DFT results

formula & space group & case & functional & remark & result & lab value \\
\hline
HfTi₃C₃Si & R3m, #160 & +1% uniaxial strain along [0001], other dimensions held & DFT (LDA) & - & DOS within ~0.2 eV of EF 0.310 states/eV per atom & - \\
layered double perovskite Cs₄CdBi₂Cl₁₂ & - & - & PET-OMAD-S (machine-learned potential) & without LO-TO splitting & top zone-centre optical mode 285 1/cm & highest zone-centre phonon = 291 cm⁻¹ (powder, Raman) \\
In₂Ga₃Al₃As₈ & P3m1, #156 & - & DFT-r2SCAN & - & calculated smallest valence-to-conduction band gap at the same k-point 0.744 eV & - \\
infinite-layer CaCuO₂ & - & +1.8% shear strain between [001] and [100] & DFT-HSE06 & - & DOS within ~0.2 eV of EF 0.139 states/eV per atom; strain energy 0.431 meV/atom; shear stress 0.643 GPa & - \\
AlBP₂ & R3m, #160 & on the lattice of AlBAs2 & PET-MAD-S 1.6 (machine-learned potential) & - & K0 62 GPa & - \\
Cd₃ZnS₃Te & P3m1, #156 & +1% uniaxial strain along [11-20] & CAM-B3LYP & - & calculated smallest valence-to-conduction band gap at the same k-point 3.120 eV & - \\
In₂Ga₄Te₅Se & Cm, #8 & +3% biaxial strain in the (010) plane & r²SCAN+D3(BJ) & - & strain energy 7.360 meV/atom; direction-averaged in-plane stress σip (positive for tension) 1.258 GPa & - \\
C₆Al₂Cl₁₀N₂S₄ & P1̄, #2 & +2% uniaxial strain along [001], other dimensions held & HSE06+D3 & - & calculated band gap Eg 1.52 eV & - \\
InMn₂Rh₃ & P4/mmm, #123 & -0.8% uniaxial strain along [001] & MACE-MPA-0 (machine-learned potential) & - & cell volume per atom 15.0 Å³ per atom & - \\
CaFeC & P4/nmm, #129 & - & PBEsol+DMFT & - & maximum dynamically screened moment of a d shell in the paramagnetic state 0.141 Bohr magnetons; largest instantaneous d-shell magnetic moment 1.688 Bohr magnetons; quasiparticle mass enhancement factor m*/mb 1.194 & - \\
KAgHgS2 & C2/m & +1.5% biaxial strain in the (010) plane & DFT-r2SCAN & doubtful & reciprocal of the direction-averaged inverse hole effective mass 0.348 mₑ & - \\
WMo₂TiSe₈ & P3m1, #156 & +1.2% uniaxial strain along [11-20] & BEEF-vdW & - & DOS within ~0.4 eV of EF 0.203 states/eV per atom; strain energy 1.220 meV/atom; uniaxial stress σ (positive in tension) 1.489 GPa & - \\
Ga₈P₇Sb & I4̄2m, #121 & - & PBEsol+D3(BJ) & doubtful: it includes the strain energy of another functional's geometry & ΔHf -0.29 eV per atom & - \\
Ba2LiAg3Sn4 & P-4m2 & - & DFT-PBEsol & - & optical reflectivity at a wavelength of 589 nm 46.60 %; refractive index at a wavelength of 589 nm 1.816; k (589 nm) 2.382; refractive index at a wavelength of 193 nm 0.867; k (193 nm) 1.709 & - \\
dimagnesium titanate (Mg₂TiO₄) & Imma, #74 & - & rigid-ion Morse (force field) & - & cell volume per atom 11.0 Å³ per atom & - \\
Mg₂MnSe₃ & Imm2, #44 & at 4 GPa & DFT-PBEsol & - & maximum first-shell Mn–neighbour separation r_max 2.462 Å; dilatation ΔV/V -6.632 % & - \\